First-principles data

- rhombohedral ordered Hf0.4Zr0.6O2 (space group R-3m), at 6 GPa: DFT (PBEsol) harmonic mean of the directional hole effective masses 0.702 mₑ
- Pt3LiPd (space group Cm): DFT-LDA (remark: doubtful: it includes the strain energy of another functional's geometry) energy difference ΔE with respect to the P2/m ordered configuration 96.78 meV atom⁻¹
- tetragonal BiKMn (space group P4/nmm): DFT (PBEsol) shear sound speed (polycrystalline) 1.581 km s⁻¹, Debye temperature from elastic constants 169.0 K
- rhombohedral ordered W0.5Mo0.5S2 (space group R3m), +3% biaxial strain in the (0001) plane, other dimensions held: GFN1-xTB (tight binding) (remark: doubtful: it relaxed to a cell whose proportions differ from the given one's by over 8%) electron band mass 0.79 mₑ
- anatase-type O2Sn (space group I41/amd): DFT (PBEsol) lowest optical-branch frequency at the BZ center (negative for an imaginary mode) 142.7 cm⁻¹, relative permittivity εr (electronic contribution, averaged over directions) 4.183, orientationally averaged refractive index in the long-wavelength limit 2.045 [measured: O2Sn (P42/mnm): electronic permittivity = 4.05 (average over crystal directions), refractive index = 1.997 (at 589 nm)]
- Pt2Ru2GeSi3 (space group Pm), +3% biaxial strain in the (001) plane, other dimensions held: DFT (PBE) elastic strain energy 31.26 meV atom⁻¹, avg. in-plane stress (+ = tension) 10.57 GPa
- tetragonal In5N2Sb3 (space group I-4m2), +0.8% biaxial strain in the (001) plane: DFT (PBE) strain perpendicular to the (001) plane -1.206 %
- 4Hb-Se2Ta, -3.6% biaxial strain in the (0001) plane: PBE+D3(BJ) average DOS within approximately ±0.4 eV of the Fermi level 0.497 states/eV per atom, elastic strain energy 35.46 meV atom⁻¹, avg. in-plane stress (+ = tension) -8.096 GPa
- In2SeS (space group P21/m): DFT-LDA formation energy -0.61 eV per atom
- HfGeSi2O8 (space group Pmm2): rVV10 formation energy -2.37 eV per atom
- orthorhombic AgI4La (space group Pmc21), on the lattice of NaLaI4: HSE06@PBE calculated E_gap 2.86 eV
- LuTaO4 (space group Cmmm): r2SCAN meta-GGA volume 12.9 Å3/atom [measured: LuTaO4 (P2/c): volume = 11.92 Å³/atom (diffraction)]